Formula; Space group; Case; Theory; Remark; Calculated bandgap energy [eV]; experiment
Mo-Ni-Au compound Mo2Ni3Au3; Pmmn, #59; -; r²SCAN; -; 0.00; -
Mg2SnSi2O8; C2/m; on the lattice of Mg2SnGe2O8; HSE06; -; 4.86; -
Pt-Pd-Cu compound PtPdCu3; Imm2, #44; on the lattice of PtPdNi3; HSE06; -; 0.00; -
Ru-Fe-Ga compound RuFe3Ga4; P4/mmm, #123; -; vdW-DF2; -; 0.00; -
sodium gallium chloride (Na4GaCl5); C2/m, #12; +2% biaxial strain in the (001) plane, other dimensions held; PBEsol; -; 3.64; -
Ba3RhC3N3; P63/m, #176; at 8 GPa; BEEF-vdW; -; 0.42; -
rubidium potassium magnesium phosphide (Rb2K2MgP2); R-3m, #166; on the lattice of Rb2K2CdP2; HSE06; -; 1.08; -
CuInBr4; C2/m; -; PBE0; -; 1.95; -
barium lanthanum manganese sulfide (BaLaMn2S5); P4/mmm, #123; +0.75% biaxial strain in the (001) plane; HSE06; -; 0.00; -
gadolinium silver sulfide (GdAgS2); R-3m, #166; -; HSE06; -; 2.75; -
molybdenum vanadium rhenium sulfide (Mo2VReS8); Imm2, #44; -2.4% biaxial strain in the (010) plane; optB88-vdW; -; 0.81; -
BaSrY2O5; P-1; P-1 order with 100% unlike pairs; M06; -; 5.22; -
ordered Ta0.25Nb0.75Ni2Cu; Fmm2, #42; -; MS0; -; 0.00; -
hafnium tantalum tungsten silicide (HfTaW2Si4); Pmmm, #47; -; HSE06; -; 0.00; -
Sn3Ge2Si; P3m1; -; LDA; -; 0.00; -
MnCo2Mg3; P4/mmm; on the lattice of MnCo2Tl3; PBEsol+DMFT; -; 0.00; -
anatase TiO2; I41/amd, #141; +1.5% shear strain between [001] and [110]; SCAN; -; 2.63; unstrained TiO2 (anatase, I41/amd): band gap 3.23 eV
monoclinic AgCNS; -; +4.5% shear strain between [100] and [010]; GW (G0W0@r2SCAN); -; 3.80; AgCNS (C2/c): band gap 3.4 eV (powder, nanostructure, diffuse reflectance)
Li2MgZrSeS3; Pm; -; TASK; -; 1.39; -
V4CdO10; Amm2; +1.5% uniaxial strain along [001]; HSE06; doubtful; 1.64; -
Al-Cu compound AlCu5; P2/m, #10; -; HSE06; -; 0.00; -
Sc-Zr-In compound ScZr4In; Cmmm, #65; -; HSE06; -; 0.00; -
cesium lithium zinc fluoride (CsLiZnF6); P-31c, #163; on the lattice of CsLiHgF6; LDA; -; 0.00; -
Pd-Pt-Ni compound Pd2Pt2Ni3; Cmmm, #65; on the lattice of Co2Pt2Ni3; r²SCAN; -; 0.00; -
C20H10N4O2; P-1, #2; at 3 GPa; M08-SO; -; 4.02; -
KSbSe2; P4/mbm, #127; -; MS1; -; 0.00; -
ordered FeCoPd2As1.5P0.5; Fmm2, #42; +1.2% shear strain between [010] and [001]; HSE06; -; 0.00; -
Y3AsS; P21/m; on the lattice of Sc3AsS; LDA; -; 0.00; -
fcc Ar; Fm-3m, #225; -; HSE06+D3; -; 10.15; band gap 14.3 eV (solid, solid, not at room temperature)
LaCoSiP; P4/nmm, #129; on the lattice of LaIrSiP; HSE06; -; 0.00; -
Hf4SnS9Se; P3m1, #156; at 8 GPa; LDA; doubtful: the gap is so narrow that the bands may be crossed or inverted; 0.07; -
Cs6OSe2; P-3m1, #164; on the lattice of Rb6OSe2; WC; -; 2.29; -